Crystal	Space group	System	Method	Remark	Result	experiment
BrCl3Cs2Ge	I4mm, #107	-	EV93	-	hole mass (harmonic mean over directions) 0.259 m_e	-
BiCd2PRb2	P4mm, #99	-	HSE06	-	computed band gap 0.4 eV	-
RuIr6Ag3	P3m1	-	MACE-MPA-0 (machine-learned potential)	-	volume 15 Å³/atom	-
AsCaIn2	P4/mmm, #123	-	sX-LDA	-	computed band gap 0.0 eV	-
zinc(II) oxide	P3m1, #156	-	vdW-DF3-opt1	-	hole mass (harmonic mean over directions) 0.363 m_e	ZnO (P63mc): hole mass = 0.59 m_e (overall value)
KS2Yb	P6_3/mmc, #194	-	PBEsol	-	elastic constant C33 86.62 GPa; elastic constant C44 28.14 GPa; Poisson's ratio (Hill average) 0.238; longitudinal speed of sound in a polycrystal 4.381 km/s; transverse speed of sound in a polycrystal 2.568 km/s; elastic Debye temperature 293.3 K	-
Ti2WAl2	P4/mbm	-	rev-vdW-DF2	-	density of states within about 0.2 eV of the Fermi level 0.743 states/eV per atom	-
copper metavanadate	Amm2, #38	-	PBEsol	without LO-TO splitting	top optical phonon 1058 cm-1	-
vanadium monosulfide	P6_3mc, #186	+−+− spin arrangement	HSE06	-	net moment 0.0 μB/atom	-
Ag3Cu4Pt	Pmm2, #25	biaxial ε_∥ = -0.75%, (010) plane	SevenNet-0 (machine-learned potential)	-	energy relative to the unstrained cell 0.583 meV/atom; mean in-plane stress, positive in tension -0.863 GPa	-
SSb2Sr4	I4/mmm, #139	-	r²SCAN	-	mean electron mass 0.31 m_e	-
ClHN2Pb4	R-3m, #166	-	PET-OMAD-S (machine-learned potential)	-	volume 19 Å³/atom	-
ClFNa	I4/mmm, #139	-	HSE06	-	computed smallest direct gap 3.857 eV; hole mass (harmonic mean over directions) 1.716 m_e	-
Ag14AlCo	Cmmm, #65	-	EAM (force field)	without LO-TO splitting	top optical phonon 240 cm-1	-
Co8Cr8Ge7Nb6	Fm-3m, #225	-	PBE	-	largest spin moment on one atom 0.280 μB	-
Nb2Mn3Rh	P63/mmc	-	HISS	doubtful: it relaxed to a cell whose proportions differ from the given one's by over 8%	computed band gap 0.0 eV	-
HfN7Zr6	R-3m, #166	at a pressure of 9 GPa	r²SCAN	-	lattice constant a 3.198 Å; lattice constant c 55.07 Å; density 8.414 g/cm³; mean distance to the nearest neighbour 2.257 Å; shortest distance from Hf to its first shell of neighbours 2.226 Å; longest distance from Hf to its first shell of neighbours 2.226 Å	-
HgCu5	P4/mmm	-	HSE06	-	density of states within about 0.2 eV of the Fermi level 0.237 states/eV per atom	-
FeNi2S4	C2/m, #12	-	PBEsol	-	volume 13 Å³/atom	FeNi2S4 (Fd-3m): volume = 15.14 Å³/atom (diffraction)
ScPd4ZnGa2	Immm	-	r²SCAN	-	volume 15 Å³/atom	-
MgS	P3m1	-	PBEsol	-	volume 23 Å³/atom	MgS (Fm-3m): volume = 17.61 Å³/atom (diffraction)
C5H5NO3	Pnma, #62	at a pressure of 1 GPa	rev-vdW-DF2	-	computed band gap 3.8 eV	-
Mg2Se5TeZn4	Cm, #8	biaxial ε_∥ = +2%, (100) plane	r²SCAN	-	mean electron mass 0.15 m_e	-
MoSe6W2	P-6m2, #187	-	PET-MAD-S 1.6+D3(BJ) (machine-learned potential)	-	volume 21 Å³/atom	-